According to PBEsol, the (010) In<sub>2</sub>GaAlAs<sub>3</sub>P surface [Cm] (6.2-Å-thick slab) has a calculated smallest direct gap of 0.610 eV.
At the PBEsol level, the (100) NaLiAsPN<sub>4</sub> surface [I-4] (12.4-Å-thick slab) shows a calculated smallest direct gap of 1.174 eV.
According to LDA, the (100) surface of GeSc2SeTe3 [Imm2] (8.6 Å film) has a calculated smallest direct gap of 0.469 eV.
At the rVV10 level, Ge<sub>2</sub>SbInS<sub>5</sub> [P3m1] shows a calculated smallest direct gap of 0.769 eV.
When In0.5Al0.5P (alloy, F-43m) is measured, the smallest direct gap is 2.69 eV (film, 5 K). At the PBE level, the (11-20) ordered In<sub>0.5</sub>Al<sub>0.5</sub>P surface [R3m] (4.0-Å-thick slab) shows a calculated smallest direct gap of 2.243 eV.
According to r2SCAN+D3(BJ)-ATM, the (11-20) surface of KCaCO3F [P-6m2] (5.2 Å film) has a calculated smallest direct gap of 4.708 eV.
At the GLLB-SC level, the (010) face of HfSiO<sub>4</sub> (hafnium silicate) [Cmmm] (13.0-Å-thick slab) shows a calculated smallest direct gap of 4.273 eV.
At the LDA level, the (11-20) ordered AlP<sub>0.5</sub>As<sub>0.5</sub> surface [R3m] (4.0-Å-thick slab) shows a calculated smallest direct gap of 2.157 eV.